Computed values

ordered Zn0.5Cd0.5Se0.75Te0.25 (Pm) by Stillinger-Weber (force field) (remark: without LO-TO splitting) => highest phonon wavenumber at q = 0 (without LO–TO splitting) 309 cm-1
LiRuF6 (R-3) by SevenNet-l3i5 (machine-learned potential) (remark: without LO-TO splitting) => highest phonon wavenumber at q = 0 (without LO–TO splitting) 633 cm-1
B1 scandium nitride, ε_[111] = +1.5%, uniaxial by r²SCAN (remark: without LO-TO splitting) => highest phonon wavenumber at q = 0 (without LO–TO splitting) 293 cm-1; vs expt.: ScN (Fm-3m): highest zone-centre phonon = 340.7 cm⁻¹ (film, spectroscopic ellipsometry)
HgGaCl4 (P-1) by rVV10 (remark: without LO-TO splitting) => highest phonon wavenumber at q = 0 (without LO–TO splitting) 367 cm-1
Li2Na2HfTe4 (C222) by PET-OMat-S (machine-learned potential) (remark: without LO-TO splitting) => highest phonon wavenumber at q = 0 (without LO–TO splitting) 460 cm-1
In5Sb3S3 (Pmm2), in the In5Sb3Se3 lattice by r²SCAN (remark: without LO-TO splitting) => highest phonon wavenumber at q = 0 (without LO–TO splitting) 363 cm-1
Nb2Ru (P-3m1) by PET-OMAD-S (machine-learned potential) (remark: without LO-TO splitting) => highest phonon wavenumber at q = 0 (without LO–TO splitting) 235 cm-1
L10 NiFe, ε_[100] = -3%, uniaxial by optPBE-vdW (remark: without LO-TO splitting) => highest phonon wavenumber at q = 0 (without LO–TO splitting) 282 cm-1
NaGdSe2 (R-3m), under biaxial strain of -1.6% in the (0001) plane by PBEsol0 (remark: without LO-TO splitting) => highest phonon wavenumber at q = 0 (without LO–TO splitting) 196 cm-1
pyrite-type silica, at 3 GPa by r²SCAN (remark: without LO-TO splitting) => highest phonon wavenumber at q = 0 (without LO–TO splitting) 840 cm-1; vs expt.: SiO2 (rutile (stishovite), P42/mnm) at ambient pressure: highest zone-centre phonon = 967 cm⁻¹ (Raman scattering)
BaMgAgBi (F-43m) by MACE-MPA-0 (machine-learned potential) (remark: without LO-TO splitting) => highest phonon wavenumber at q = 0 (without LO–TO splitting) 120 cm-1
HfWGa (Imma) by GGA-PBEsol (remark: without LO-TO splitting) => highest phonon wavenumber at q = 0 (without LO–TO splitting) 323 cm-1